Crystal & Space group & Case & Method & Remark & Result & expt. \\
\hline
Ba2CaPd3O6 & Fmmm & Sb substituting for Pd (site 2 of 2), 1 in 6 & HSE06 hybrid DFT & - & calculated largest eigenvalue gap in the neighborhood of the Fermi level 2.550 eV; calculated gap between the highest occupied and lowest unoccupied levels 2.550 eV; net spin magnetisation per cell 1 Bohr magnetons; maximum site-projected spin moment 0.694 Bohr magnetons & - \\
HfSHBr & - & two-dimensional structure & DFT (PBEsol) & - & calculated largest eigenvalue gap in the neighborhood of the Fermi level 2.349 eV; calculated gap between the highest occupied and lowest unoccupied levels 2.349 eV & - \\
orthorhombic SnPb₆S₇ & Immm & - & HSE06 hybrid DFT & - & calculated largest eigenvalue gap in the neighborhood of the Fermi level 0.610 eV; calculated gap between the highest occupied and lowest unoccupied levels 0.610 eV & - \\
monoclinic InCuMgTe₃ & Cm & - & r2SCAN0 & - & calculated largest eigenvalue gap in the neighborhood of the Fermi level 2.347 eV; calculated gap between the highest occupied and lowest unoccupied levels 2.347 eV & - \\
triclinic Al₃InB₂P₆ & P1 & - & HSE06 hybrid DFT & - & calculated largest eigenvalue gap in the neighborhood of the Fermi level 1.261 eV; calculated gap between the highest occupied and lowest unoccupied levels 1.261 eV & - \\
orthorhombic ordered Ga₀.₂₅Al₀.₇₅Sb & Pmm2 & neutral vacancy on the Al sublattice (site 1 of 2), 32 atoms per supercell & HSE06 hybrid DFT & doubtful: the moment doesn't fit the electron count, so bands are partly filled on this k-mesh & calculated largest eigenvalue gap in the neighborhood of the Fermi level 0.774 eV; calculated gap between the highest occupied and lowest unoccupied levels 0.000 eV; net spin magnetisation per cell 0.750 Bohr magnetons; maximum site-projected spin moment 0.176 Bohr magnetons & - \\
orthorhombic HfSrO₃ & Cmcm & Re-for-Sr substitution (8-fold site), 1 out of 8 & DD-RSH-CAM & doubtful & calculated largest eigenvalue gap in the neighborhood of the Fermi level 2.972 eV & undoped HfSrO3 (cubic perovskite, Pm-3m): band gap 6.1 eV \\
tetragonal Bi₃Mg₄Cs & P4/mmm & neutral vacancy on the Bi sublattice (4-fold site), 32 atoms per supercell & DFT (PBEsol) & - & calculated largest eigenvalue gap in the neighborhood of the Fermi level 0.437 eV; calculated gap between the highest occupied and lowest unoccupied levels 0.000 eV & - \\
TiSn3S6Se2 & P3m1 & - & r2SCAN+D3(BJ)-ATM & - & calculated largest eigenvalue gap in the neighborhood of the Fermi level 0.506 eV; calculated gap between the highest occupied and lowest unoccupied levels 0.506 eV & - \\
monoclinic ZnLi₂GeSe₄ & Pc & Na-for-Li substitution (site 1 of 2), 1 out of 8 & HSE06 hybrid DFT & - & calculated largest eigenvalue gap in the neighborhood of the Fermi level 2.943 eV; calculated gap between the highest occupied and lowest unoccupied levels 2.943 eV & undoped ZnLi2GeSe4 (Pc): band gap 2.5 eV (powder, diffuse reflectance) \\
monoclinic AlGa₂In₃N₆ & P2 & - & DD-PBE0 & - & calculated largest eigenvalue gap in the neighborhood of the Fermi level 1.588 eV; calculated gap between the highest occupied and lowest unoccupied levels 1.588 eV & - \\
Sr2YAsO6 & R-3 & Ge substituting for As, 1 in 4 & HSE06 hybrid DFT & - & calculated largest eigenvalue gap in the neighborhood of the Fermi level 5.649 eV; calculated gap between the highest occupied and lowest unoccupied levels 0.000 eV & - \\